Formula	Symmetry	lab value	Theory	Remark	Result
Mn2O8V3	Pca21	-	r²SCAN+U	-	largest atomic moment 4.10 μB; magnetisation 1.05 T; lead of parallel spins over the best other order 1 meV per magnetic atom
Li4Mn3O16Ti5	P1	-	r²SCAN+U	the magnetic order is undecided	largest atomic moment 3.99 μB; magnetisation 0.20 T; lead of parallel spins over the best other order -13 meV per magnetic atom
double perovskite CuO6Sr2Te	-	ordered moment 0.69 μB (for Cu, at 1.5 K, by neutron diffraction)	DFT (r2SCAN)	-	largest atomic moment 0.68 μB; magnetisation 0.00 T; lead of parallel spins over the best other order -2 meV per magnetic atom
O12P3Ti2V	R3c	-	r²SCAN+U	the magnetic order is undecided	largest atomic moment 2.30 μB; magnetisation 0.00 T; lead of parallel spins over the best other order -23 meV per magnetic atom
MoO6Sr4	R-3c	-	DFT (r2SCAN)	-	largest atomic moment 1.00 μB; magnetisation 0.00 T; lead of parallel spins over the best other order -17 meV per magnetic atom
KS6Ta3	P-62m	-	DFT (r2SCAN)	-	largest atomic moment 0.05 μB; magnetisation 0.02 T; size of the spin polarisation at Fermi level 11 %
AlGd3O	Pm-3m	-	DFT (r2SCAN)	-	largest atomic moment 7.02 μB; magnetisation 0.00 T; size of the spin polarisation at Fermi level 0.00 %; lead of parallel spins over the best other order -19 meV per magnetic atom
Al3AuHf2	R-3m	-	DFT (r2SCAN)	-	largest atomic moment 0.21 μB; magnetisation 0.07 T; size of the spin polarisation at Fermi level 2 %; lead of parallel spins over the best other order 6 meV per magnetic atom
IrO5V	C2/c	-	r²SCANh	-	largest atomic moment 0.54 μB; magnetisation 0.00 T
Gd2InNi2	Cmmm	-	DFT (r2SCAN)	-	largest atomic moment 7.09 μB; magnetisation 0.00 T; size of the spin polarisation at Fermi level 0.00 %; lead of parallel spins over the best other order -6 meV per magnetic atom
NiO	Fm-3m	ordered moment 1.93 μB (for Ni)	r²SCANh	-	largest atomic moment 1.65 μB; magnetisation 0.00 T; lead of parallel spins over the best other order -122 meV per magnetic atom
CuInTi	Cmcm	-	DFT (r2SCAN)	the magnetic order is undecided	largest atomic moment 0.53 μB; magnetisation 0.00 T; size of the spin polarisation at Fermi level 0.00 %; lead of parallel spins over the best other order -2 meV per magnetic atom
Fe14GaGe	Cmmm	-	DFT (r2SCAN)	-	largest atomic moment 2.85 μB; magnetisation 2.21 T; size of the spin polarisation at Fermi level 32 %; lead of parallel spins over the best other order 49 meV per magnetic atom
La4InSb2	I-42d	-	r²SCAN+rVV10	the magnetic order is undecided	largest atomic moment 0.07 μB; magnetisation 0.03 T; size of the spin polarisation at Fermi level 10 %; lead of parallel spins over the best other order 1 meV per magnetic atom
CuMgO7P2	P21/c	-	r²SCAN+U	-	largest atomic moment 0.76 μB; magnetisation 0.00 T; lead of parallel spins over the best other order -4 meV per magnetic atom
O6SrW2	C2/m	-	r²SCAN+U	the magnetic order is undecided	largest atomic moment 0.45 μB; magnetisation 0.18 T; lead of parallel spins over the best other order 0.0 meV per magnetic atom
In3MnPt12	P4/mmm	-	DFT (r2SCAN)	the magnetic order is undecided	largest atomic moment 4.07 μB; magnetisation 0.21 T; size of the spin polarisation at Fermi level 12 %; lead of parallel spins over the best other order 0.0 meV per magnetic atom
Co7Ir	Fm-3m	-	DFT (r2SCAN)	-	largest atomic moment 2.02 μB; magnetisation 1.81 T; size of the spin polarisation at Fermi level 49 %; lead of parallel spins over the best other order 141 meV per magnetic atom
In2La5Te2	Cmce	-	r²SCAN+rVV10	the magnetic order is undecided	largest atomic moment 0.35 μB; magnetisation 0.11 T; size of the spin polarisation at Fermi level 36 %; lead of parallel spins over the best other order 1 meV per magnetic atom
Mg2Zr	I4/mmm	-	DFT (r2SCAN)	-	largest atomic moment 0.49 μB; magnetisation 0.00 T; size of the spin polarisation at Fermi level 0.00 %; lead of parallel spins over the best other order -8 meV per magnetic atom
D8₈ Mn5Si3	-	ordered moment 2.3 μB (for Mn, the largest of the sites' moments)	DFT (r2SCAN)	-	largest atomic moment 3.26 μB; magnetisation 1.62 T; size of the spin polarisation at Fermi level 8 %; lead of parallel spins over the best other order 89 meV per magnetic atom
HoFeC2	Amm2	-	DFT (r2SCAN)	4f moments left out	largest atomic moment 1.66 μB; magnetisation 0.00 T; size of the spin polarisation at Fermi level 0.00 %; lead of parallel spins over the best other order -17 meV per magnetic atom
4Hb-S2Ta	-	-	r²SCAN+rVV10	the magnetic order is undecided	largest atomic moment 0.26 μB; magnetisation 0.00 T; size of the spin polarisation at Fermi level 0.00 %
Sc2V3O8	Cmc21	-	DFT (r2SCAN)	the magnetic order is undecided	largest atomic moment 1.35 μB; magnetisation 0.40 T; lead of parallel spins over the best other order 1 meV per magnetic atom
CuFO4PSr	P212121	-	r²SCAN+U	the magnetic order is undecided	largest atomic moment 0.75 μB; magnetisation 0.12 T; lead of parallel spins over the best other order 0.0 meV per magnetic atom
Co(IO3)2	P21	-	r²SCAN+U	the magnetic order is undecided	largest atomic moment 2.62 μB; magnetisation 0.26 T; lead of parallel spins over the best other order 0.0 meV per magnetic atom
MnFe3Ga2	C2/c	-	DFT (r2SCAN)	-	largest atomic moment 3.12 μB; magnetisation 1.54 T; size of the spin polarisation at Fermi level 11 %; lead of parallel spins over the best other order 74 meV per magnetic atom
O9V4Zn2	P-1	-	r²SCAN+U	-	largest atomic moment 1.42 μB; magnetisation 0.46 T; lead of parallel spins over the best other order 5 meV per magnetic atom
Co4Ti5V	P4/mmm	-	DFT (r2SCAN)	-	largest atomic moment 1.42 μB; magnetisation 0.11 T; size of the spin polarisation at Fermi level 48 %
Cl3La3Ni	I4132	-	r²SCAN+rVV10	-	largest atomic moment 0.16 μB; magnetisation 0.00 T; size of the spin polarisation at Fermi level 0.00 %; lead of parallel spins over the best other order -34 meV per magnetic atom
NaMn3Cl8	C2/m	-	r²SCAN+rVV10	the magnetic order is undecided	largest atomic moment 4.38 μB; magnetisation 0.25 T; lead of parallel spins over the best other order -3 meV per magnetic atom
O9V3Zr	C2/c	-	DFT (r2SCAN)	the magnetic order is undecided	largest atomic moment 0.33 μB; magnetisation 0.05 T; lead of parallel spins over the best other order 1 meV per magnetic atom